First-principles data

1. ordered Hf0.5Zr0.25Ti0.25O2 in Cmmm, -1.2% biaxial strain in the (010) plane: r2SCAN+rVV10 calculated band gap 3.11 eV
2. TaNbO5 in C2/m, -1.2% uniaxial strain along [010]: DFT-PBEsol calculated band gap 2.04 eV
3. MgGeO3 in R32, +1.6% biaxial strain in the (11-20) plane, other dimensions held: DFT-r2SCAN calculated band gap 3.48 eV; vs measured: unstrained MgGeO3 (Pbca): optical gap 5.68 eV (polycrystal, 295 K, diffuse reflectance)
4. Sr2TiNbO6 in P4/mmm, +3% biaxial strain in the (001) plane, other dimensions held: WC calculated band gap 0.00 eV
5. ThPdSn in F-43m, on the lattice of ThNiSn: DFT-PBEsol calculated band gap 0.20 eV
6. YScGaN3 in P3m1, -3.6% biaxial strain in the (0001) plane: GLLB-SC calculated band gap 2.09 eV
7. wurtzite ZnO in P63mc, +1% uniaxial strain along [0001]: PBE0@PBE calculated band gap 3.14 eV; vs measured: unstrained ZnO (P63mc): band gap 3.37 eV (powder, 10 K, photoluminescence)
8. In2CeAs2 in P-3m1: DFT-PBEsol calculated band gap 0.00 eV
9. ordered Hg0.5Zn0.5Se in P3m1: PBE0 calculated band gap 1.33 eV
10. NaLa2FeO6 in R-3, +2% biaxial strain in the (11-20) plane: LAK calculated band gap 1.36 eV
11. alpha-NiS in P63/mmc, +2.4% shear strain between [11-20] and [1-100]: BLYP calculated band gap 0.00 eV; vs measured: unstrained NiS (hexagonal NiAs-type, low-temperature phase, P63/mmc): band gap 0.15 eV (single crystal, optical reflectivity)
12. CuAu-ordered AgInSe2: B3PW91 calculated band gap 0.73 eV; vs measured: AgInSe2 (chalcopyrite, I-42d): band gap 1.22 eV (300 K, optical absorption)